scheelite LuNbO4 in I41/a, +1% biaxial strain in the (001) plane, other dimensions held
functional: DFT-HSE06
calculated smallest valence-to-conduction band gap at the same k-point: 5.420 eV

CsNa2P in R-3m, on the lattice of CsNa2As
functional: SCAN0
calculated smallest valence-to-conduction band gap at the same k-point: 1.577 eV

SrIn2I4 in C2/m, at 4 GPa
functional: DFT-HSE06
calculated smallest valence-to-conduction band gap at the same k-point: 2.225 eV

RbScGeBr6 in P312
functional: MS0
calculated smallest valence-to-conduction band gap at the same k-point: 3.245 eV

tetragonal OBr$_{2}$ in No. 141
functional: TASK
calculated smallest valence-to-conduction band gap at the same k-point: 0.963 eV

rhombohedral CaCd$_{2}$ZnTe$_{4}$ in No. 160
functional: r²SCAN+rVV10
calculated smallest valence-to-conduction band gap at the same k-point: 1.197 eV

orthorhombic Al$_{6}$P$_{5}$As in No. 21, at 3 GPa
functional: DFT-HSE06
calculated smallest valence-to-conduction band gap at the same k-point: 2.174 eV

rhombohedral Cd$_{3}$S$_{2}$Te in No. 160
functional: DFT-HSE06
calculated smallest valence-to-conduction band gap at the same k-point: 0.841 eV

Zn4SSeTe2 in Amm2
functional: r²SCAN50
calculated smallest valence-to-conduction band gap at the same k-point: 4.328 eV

CuAlTe2 in I-42d, +3% biaxial strain in the (100) plane, other dimensions held
functional: TASK
calculated smallest valence-to-conduction band gap at the same k-point: 2.043 eV
lab value: unstrained CuAlTe2 (I-42d): band gap = 2.06 eV (approximate)

monoclinic Cu2SnSTeSe in P21, no. 4
functional: DFT-HSE06
calculated smallest valence-to-conduction band gap at the same k-point: 0.440 eV

orthorhombic Al$_{2}$In$_{2}$PAsSb$_{2}$ in No. 42
functional: DFT-HSE06
calculated smallest valence-to-conduction band gap at the same k-point: 0.873 eV

trigonal LuInW$_{2}$O$_{8}$ in No. 164
functional: DFT-HSE06
calculated smallest valence-to-conduction band gap at the same k-point: 5.354 eV

monoclinic NaAgF$_{2}$ in No. 11
functional: DFT (LDA)
calculated smallest valence-to-conduction band gap at the same k-point: 1.103 eV

orthorhombic Mg$_{2}$SnGeN$_{4}$ in No. 31
functional: DFT-HSE06
calculated smallest valence-to-conduction band gap at the same k-point: 2.748 eV

InGaAl2N4 in R3m
functional: HISS
calculated smallest valence-to-conduction band gap at the same k-point: 2.950 eV

tetragonal GaAl$_{2}$N$_{3}$ in No. 139, -0.8% biaxial strain in the (001) plane
functional: GLLB-SC
calculated smallest valence-to-conduction band gap at the same k-point: 5.062 eV
lab value: GaAl2N3 (alloy, P63mc): band gap = 4.87 eV (film, optical transmittance and reflectance)

tetragonal CsAcF$_{4}$ in No. 123
functional: DFT-HSE06
calculated smallest valence-to-conduction band gap at the same k-point: 8.219 eV

monoclinic Sr$_{4}$Br$_{3}$Cl$_{5}$ in No. 6, +3.6% shear strain between [100] and [010]
functional: DFT-HSE06
calculated smallest valence-to-conduction band gap at the same k-point: 6.173 eV

hexagonal KIF$_{2}$ in No. 194, +1.5% biaxial strain in the (10-10) plane
functional: LDA+SOC
calculated smallest valence-to-conduction band gap at the same k-point: 0.890 eV

monoclinic CsKAs$_{2}$O$_{4}$ in No. 5, on the lattice of CsKSb2O4
functional: DFT-HSE06
calculated smallest valence-to-conduction band gap at the same k-point: 3.686 eV

Ba2InO3Br in P4/nmm, -2% biaxial strain in the (001) plane
functional: evGW@r²SCAN
calculated smallest valence-to-conduction band gap at the same k-point: 4.563 eV

LiO2Cl in Cmcm, at 1 GPa
functional: DFT (LDA)
calculated smallest valence-to-conduction band gap at the same k-point: 2.916 eV

tetragonal Sr$_{4}$ZnS$_{5}$ in No. 139
functional: DFT-HSE06
calculated smallest valence-to-conduction band gap at the same k-point: 2.667 eV
directionally averaged hole effective mass (harmonic mean): 0.823 m₀
shear modulus (VRH average): 32.87 GPa
Young's modulus E in the Hill approximation: 81.52 GPa
stiffness matrix element C11: 90.97 GPa
stiffness matrix element C12: 36.46 GPa

wurtzite gallium(III) phosphide in No. 186, -1.5% biaxial strain in the (11-20) plane
functional: B3LYP
calculated smallest valence-to-conduction band gap at the same k-point: 2.473 eV
lab value: GaP (P63mc): band gap = 2.19 eV (nanostructure, film, 10 K, photoluminescence excitation)

trigonal ScInGa$_{2}$N$_{4}$ in No. 156, at 4.5 GPa
functional: DFT-HSE06
calculated smallest valence-to-conduction band gap at the same k-point: 2.325 eV

tetragonal GaAl$_{4}$N$_{5}$ in No. 82, at 2.5 GPa
functional: DFT-PBEsol
calculated smallest valence-to-conduction band gap at the same k-point: 3.572 eV

hexagonal LaCuO$_{2}$ in No. 194
functional: DFT-r2SCAN
calculated smallest valence-to-conduction band gap at the same k-point: 2.760 eV

argutite (germanium oxide), +1% uniaxial strain along [110]
functional: B3LYP
calculated smallest valence-to-conduction band gap at the same k-point: 3.899 eV
lab value: unstrained GeO2 (rutile, P42/mnm): band gap = 4.68 eV (10 K, optical absorption)

rhombohedral SnGeSi$_{6}$ in No. 160
functional: DFT (LDA)
calculated smallest valence-to-conduction band gap at the same k-point: 0.201 eV

tetragonal BaO (barium monoxide) in No. 136
functional: PBEsol0
calculated smallest valence-to-conduction band gap at the same k-point: 3.777 eV
lab value: BaO (NaCl type, Fm-3m): smallest direct gap = 3.98 eV (single crystal, 2 K, direct gap at X point)

tetragonal Sc$_{3}$InN$_{4}$ in No. 139, at 3 GPa
functional: DFT-HSE06
calculated smallest valence-to-conduction band gap at the same k-point: 1.790 eV